DFT results

* TiSiO₄ (010) surface in Cmmm, no. 65, 9.5 Å thick layer: DFT-PBEsol ionization energy 7.40 eV
* SnS₂ (001) surface in Fd3̄m, no. 227, 10.5 Å thick layer: DFT (LDA) ionization energy 6.15 eV; vs experimental value: SnS2 (2H polytype, hexagonal layered, P-3m1): ionisation energy 6.44 eV (single crystal, (001) face, 300 K, XPS valence band and secondary electron cut-off)
* ordered Ga₀.₅Al₀.₅As, (112̄0) thin film, roughly 8 Å in thickness, a {110} face of the cubic parent, outermost arsenic substituted with antimony: HSE06@PBE ionization energy 4.85 eV
* Bi₃SbTe₆ in Cm, no. 8, isolated sheet, 2-layer stack: PBE+D3(BJ) (remark: doubtful) ionization energy 4.87 eV
* ordered LaGa₀.₅Al₀.₅O₃ (100) surface in I4/m, no. 87, 10.8 Å thick layer: HSE06@PBE ionization energy 7.35 eV
* HfO2 in P42/nmc, (100) surface, 19.7 Å film: HSE06@PBE ionization energy 6.98 eV
* ordered GeS₀.₅Te₀.₅ (010) surface in Cm, no. 8, 4.0 Å thick layer: DFT-PBE ionization energy 4.98 eV
* ordered AlTe₀.₅Se₀.₅, Se(Te)⁰ in a sheet, 36-atom host supercell: HSE06@PBE (remark: doubtful) ionization energy 5.83 eV
* ordered Sn₀.₂₅Ge₀.₇₅C, isolated sheet: SCAN ionization energy 4.93 eV
* AsSbI₆ in R3, no. 146, isolated sheet, thickness 1 layer: r2SCAN+rVV10 ionization energy 6.20 eV
* ordered Hf₀.₈Zr₀.₂Se₂ in C2/m, no. 12, isolated sheet, 2-layer stack: LAK ionization energy 5.94 eV
* BiSbSe₃ in R3m, no. 160, isolated sheet, 3-layer stack: PBEsol+D3(BJ) (remark: doubtful) ionization energy 5.15 eV
* ordered Ge₀.₇₅Si₀.₂₅ (112̄0) surface in P3m1, no. 156, slab thickness 7.9 Å, H-passivated: DFT-PBE ionization energy 4.70 eV
* orthorhombic GeS, isolated sheet, 2-layer stack: rSCAN ionization energy 5.17 eV; vs experimental value: GeS (orthorhombic (GeS-type, Pnma)): ionisation energy 5.7 eV (photoemission)
* ordered Zr₀.₅Ti₀.₅O₂, (100) thin film, roughly 8 angstroms thick: DFT-PBEsol ionization energy 6.87 eV
* BAlN2, (11-20) film, about 9 Å thick (on the ordered crystal's own axes), with Sc for the outermost Al: optB88-vdW ionization energy 3.44 eV
* ordered Sn₀.₅Ge₀.₅S, isolated sheet: DFT-PBEsol ionization energy 4.87 eV
* CsPbBr₃ (100) surface in I4/mcm, no. 140, 15.9 Å thick layer: DFT (LDA) ionization energy 5.85 eV; vs experimental value: CsPbBr3 (orthorhombic perovskite, Pnma): ionisation energy 5.3 eV (polycrystalline film, measured in air, photoelectron spectroscopy in air)
* SrCuO2 in Cmcm, (001) surface, 4.0 Å film: WC ionization energy 4.01 eV
* wurtzite SiGe in P63mc, (11-20) surface, 5.9 Å film, hydrogen-capped: DFT-PBE ionization energy 5.11 eV
* ordered Hg₀.₅Zn₀.₅S (112̄0) surface in P3m1, no. 156, 5.9 Å thick layer: DFT-PBEsol ionization energy 5.99 eV
* InGaAsBi (112̄0) surface in R3m, no. 160, 6.6 Å thick layer: DFT (r2SCAN) ionization energy 4.62 eV
* Al₅GaSe₃S₃, isolated sheet: PBE+D3 (remark: doubtful) ionization energy 5.37 eV
* wurtzite CuCl in P63mc, (10-10) surface, 10.0 Å film: DFT-PBE ionization energy 5.43 eV
* ordered In₀.₅Ga₀.₅S₀.₅Se₀.₅ in R3m, no. 160, isolated sheet, 3-layer stack: HSE06@PBE (remark: doubtful) ionization energy 6.55 eV
* TiO₂ (001) surface in Pnma, no. 62, 18.0 Å thick layer: PBEsol+U ionization energy 6.58 eV; vs experimental value: TiO2 (P42/mnm): ionisation energy 7.57 eV (single crystal, (001) face, UPS work function plus XPS valence-band edge)
* InS in R3m, no. 160, isolated sheet, 2-layer stack: HSE06@PBE ionization energy 6.54 eV
* TaGe₂Sb (112̄0) surface in R3m, no. 160, 3.7 Å thick layer: DFT-PBE ionization energy 4.84 eV
* alpha-quartz SiO₂ (0001) surface, 7.4 Å thick layer: HSEsol ionization energy 9.74 eV; vs experimental value: SiO2 (amorphous): ionisation energy 9.4 eV
* WSeTe, isolated sheet: vdW-DF-cx (remark: doubtful) ionization energy 5.50 eV
* MgO (110) surface, 7.5 Å thick layer: HSE06@PBE ionization energy 5.97 eV; vs experimental value: MgO (Fm-3m): ionisation energy 9.1 eV (UPS)
* GaBP₂ (112̄0) surface in P3m1, no. 156, 3.5 Å thick layer: DFT-PBEsol ionization energy 5.60 eV